Simulation summary

compound	space group	case	experiment	method	remark	result
fcc Al	-	started as R-3m	volume 16.60 Å³/atom (diffraction)	optB88-vdW	-	mean atomic volume 16.6 Å³ per atom
Al<sub>2</sub>NP	P3m1, No. 156	+0.75% biaxial strain in the (0001) plane	-	DFT-PBE	-	unit-cell parameter a 3.519 Å; c-axis length 5.778 Å; crystal density 2.651 g cm⁻³; average distance from each atom to its closest neighbor 2.046 Å; smallest first-neighbour distance of nitrogen 1.913 Å; longest N bond length in the first coordination shell 2.087 Å
CsPbBr2Cl	P4/mmm	+1.6% biaxial strain in the (100) plane, other dimensions held	unstrained CsPbBr2Cl (alloy, Pnma): band gap 2.59 eV	DFT-r2SCAN	-	theoretical direct band gap 2.179 eV
Li<sub>3</sub>NbS<sub>4</sub>	P-43m, No. 215	+2.25% biaxial strain in the (001) plane	-	DFT-PBE	-	lowest zone-center optical phonon frequency (negative if imaginary) 92.49 cm-1
HfGe<sub>2</sub>SiO<sub>8</sub>	C2, No. 5	-	-	HSE06@PBE	-	theoretical E<sub>g</sub> 6.07 eV
LiBiZr<sub>2</sub>O<sub>6</sub>	P4/mmm, No. 123	-	-	AM05	doubtful	reciprocal of the direction-averaged inverse hole effective mass 1.624 m0
TaNbW<sub>2</sub>Se<sub>8</sub>	P-6m2, No. 187	-1% uniaxial strain along [11-20]	-	r2SCAN+D3(BJ)	-	c-axis length 25.94 Å; crystal density 8.323 g cm⁻³; average distance from each atom to its closest neighbor 2.556 Å; smallest first-neighbour distance of selenium 2.540 Å; longest Se bond length in the first coordination shell 2.581 Å; avg. transverse strain ε<sub>T</sub> 0.195 %
omega-Ta	P6/mmm	-	Ta (P-421m): volume 18.41 Å³/atom (diffraction)	DFT-r2SCAN	-	mean atomic volume 18.5 Å³ per atom